First-principles data

| crystal | space group | case | theory | remark | theoretical energy band gap [eV] | expt. |
|---|---|---|---|---|---|---|
| MgHg | Pm-3m | - | DFT (r2SCAN) | - | 0.00 | band gap = 0 eV (B2, CsCl type, a metal, no gap) |
| rock-salt MgO | - | - | GW (G0W0@PBE) | - | 7.22 | band gap = 7.7 eV (rock salt) |
| Al2PSb | #115 | uniaxial strain ∥ [001]: -0.75% | DFT (PBEsol) | - | 0.54 | - |
| full-Heusler Ga2RhLi | - | - | DFT (PBEsol) | - | 0.00 | band gap = 0 eV (a metal, no gap) |
| half-Heusler NiYSb | - | - | HSEsol | - | 0.47 | - |
| zinc-blende CdTe | #216 | - | HSE06@PBE | - | 1.47 | band gap = 1.45 eV (298 K) |
| half-Heusler LuNiSb | F-43m | - | DFT (PBEsol) | - | 0.19 | - |
| AlInP2 | #156 | - | GW (G0W0@PBE) | - | 2.11 | In0.5Al0.5P (zincblende random alloy, F-43m): smallest direct gap = 2.6 eV (film, low-temperature optical absorption) |
| ScLiS2 | #166 | - | GW (G0W0@PBE) | - | 2.88 | - |
| zinc-blende BeS | #216 | uniaxial strain ∥ [111]: +0.8% | GW (G0W0@PBE) | - | 4.55 | unstrained BeS (F-43m): band gap = 5.5 eV |
| HgTe | #216 | under an applied pressure of 2 GPa | PBE+D3(BJ) | - | 0.00 | HgTe (zincblende, F-43m) at ambient pressure: band gap = 0.0 eV (298 K, zero-gap, direct) |
| hexagonal InN | - | under biaxial strain of +4.5% in the (0001) plane | HSEsol | doubtful: the step to a band edge, which was taken from another method's bands, may not hold here | 0.31 | unstrained InN (wurtzite, P63mc): band gap = 0.7 eV (298 K, approximate) |
| Al2GaNP2 | #156 | under biaxial strain of -0.75% in the (0001) plane | PBE0 | - | 1.56 | - |
| GaScN2 | #156 | under biaxial strain of +2% in the (0001) plane | GW (G0W0@PBE) | - | 2.61 | - |
| AlB2-type VB2 | - | uniaxial strain ∥ [11-20]: +0.75% | DFT (PBE) | - | 0.00 | unstrained VB2 (P6/mmm): band gap = 0 eV (a metal, no gap) |
| NaP3 | #166 | - | HSE06@PBE | - | 1.25 | - |
| BaScGeH | P3m1 | on the lattice of BaAlGeH | DFT (r2SCAN) | - | 1.15 | - |
| Ti3CN2 | #164 | constrained to the Hf3CN2 lattice | DFT (r2SCAN) | - | 0.00 | - |
| BN | #216 | under biaxial strain of -1% in the (111) plane | WC | - | 4.34 | unstrained BN (cubic, F-43m): band gap = 6.0 eV (uncertainty 0.5 eV, X-ray emission spectra) |
| CaCN2 | #166 | under an applied pressure of 20 GPa | revPBE | - | 3.55 | - |
| zinc-blende BP | - | - | GW (G0W0@PBE) | - | 1.96 | band gap = 2.0 eV (300 K) |
| c-BAs | - | - | HSE06@PBE | - | 1.82 | band gap = 1.81 eV (cubic) |
| L1₁-ordered CuPt | - | under an applied pressure of 5 GPa | DFT (r2SCAN) | - | 0.00 | - |
| AuLiGe | #194 | - | DFT (r2SCAN) | - | 0.00 | - |
| HgMgS2 | #115 | uniaxial strain ∥ [001]: -2% | MS2 | - | 1.50 | - |
| rock-salt LiF | - | uniaxial strain ∥ [001]: +1% | GW (G0W0@PBE) | - | 13.45 | unstrained LiF (Fm-3m): band gap = 14.0 eV |
| AlBN2 | P-4m2 | +4.5% shear strain between [001] and [100] | GW (G0W0@PBE) | - | 3.95 | - |
| Al3Ir | #194 | - | RPBE | - | 0.00 | - |
| hcp Zn | P63/mmc | - | rev-vdW-DF2 | doubtful: it relaxed to a cell whose proportions differ from the given one's by over 8% | 0.00 | band gap = 0 eV (a metal, no gap) |
| half-Heusler NiScSb | #216 | - | WC | - | 0.27 | band gap = 0.38 eV (Arrhenius fit of resistivity) |
| AgAl | I41/amd | - | rev-vdW-DF2 | - | 0.00 | - |
| InSc2N3 | #139 | (001)-plane biaxial strain: +1.5%, cell clamped out of plane | r2SCAN+rVV10 | - | 0.97 | - |